Calculated properties

Formula, Space group, System, Functional, Result, measured
cubic Laves phase NdIr₂, -, -, optB88-vdW, cell volume per atom 19.0 Å³/atom, volume = 18.33 Å³/atom (diffraction)
Pb₇Bi₄Se₁₃, C2/m, on the r2SCAN+rVV10 structure, HSE06 hybrid DFT, calculated minimum vertical gap between the valence and conduction bands 0.95 eV, band gap = 0.29 eV (monoclinic)
cobalt diphosphide, P2₁/c, -, rVV10, a-axis lattice constant 5.605 angstrom; b 5.606 angstrom; unit cell dimension c 5.671 angstrom; unit cell parameter beta 114.04 degrees, "a = 5.55, b = 5.54, c = 5.61 Å (powder, on the paper's own axes)"
K₂Au₂SnS₄, P1̄, -, r2SCANh, formation enthalpy -0.82 eV per atom, -
YAu₂, I4/mmm, -, DFT-LDA, formation enthalpy -0.91 eV per atom, formation enthalpy = -253.8 kJ/mol (high-temperature direct synthesis calorimetry)
rock-salt strontia, Fm3̄m, -, BEEF-vdW, TO phonon frequency at Γ 194 cm^-1, zone-centre TO phonon = 227 cm⁻¹
Cs2AgInCl6 double perovskite, Fm-3m, -, MS2, formation enthalpy -1.49 eV per atom, -
cubic perovskite calcium titanium oxide, -, -, HSEsol, cell volume per atom 11.1 Å³/atom, CaTiO3 (Pnma): volume = 11.17 Å³/atom (diffraction)
Ni3Sn4, C2/m, -, r2SCAN+D4, a-axis lattice constant 12.144 angstrom; b 4.043 angstrom; unit cell dimension c 5.183 angstrom; unit cell parameter beta 105.10 degrees, "a = 12.214, b = 4.06, c = 5.219 Å (diffraction, on the paper's own axes)"
calcium subnitride, R3̄m, -, LAK, cell volume per atom 24.3 Å³/atom, "volume = 24.02 Å³/atom (298 K, diffraction)"
orthorhombic cobalt monophosphide, -, -, revPBE+D3, local spin moment on Co 0.00 Bohr magnetons, -
perovskite neodymium scandium oxide, -, -, r2SCAN+D3, a-axis lattice constant 5.784 angstrom; b 7.992 angstrom; unit cell dimension c 5.564 angstrom, "a = 5.776, b = 8.003, c = 5.576 Å (orthorhombic perovskite, Pnma setting, powder X-ray diffraction, on the paper's own axes)"